Calculated properties

formula; symmetry; case; method; remark; cell volume per atom [Å3/atom]; lab value
rock-salt HfN; -; -; vdW-DF2; -; 12.3; volume 11.53 Å³/atom (diffraction)
MgBeZn₄Se₂Te₄; #8; -; HSE06; -; 26.3; -
Cd₂HgSTe₂; #119; -; rSCAN; -; 31.8; -
YScCSe; #164; -; PET-MAD-S 1.6 (machine-learned potential); -; 18.3; -
InAl4P3As2; I-4m2; -; MS1; -; 22.6; -
CsKBe2Br6; Cm; -1.5% biaxial strain in the (100) plane; SevenNet-l3i5 (machine-learned potential); -; 34.4; -
CdInSbTe; #160; -; PBEsol; -; 34.5; -
Y3As2Se; C2/m; -; PET-OMat-S (machine-learned potential); -; 24.5; -
paramontroseite VO2; Pnma; -; SevenNet-0 (machine-learned potential); doubtful: it relaxed to a cell whose proportions differ from the given one's by over 8%; 11.4; volume 11.21 Å³/atom (diffraction)
Ir₄P₄Te₃S; #146; (0001) plane strained biaxially by -3%; HISS; -; 16.7; -
VRhSn; F-43m; -; B1WC; -; 17.6; -
Co₂GaGe; #225; -; PET-OMat-S (machine-learned potential); -; 12.2; -
Sr4SeTe3; Cmmm; -; WC; -; 34.6; -
Cs2TiF4Cl2; C2/m; -; HSE06; -; 27.8; -
Ni₃Au₃Pd₂; #21; -; PBEsol; -; 14.0; -
In₂AlN₃; #164; -; PET-MAD-S 1.6 (machine-learned potential); -; 11.1; -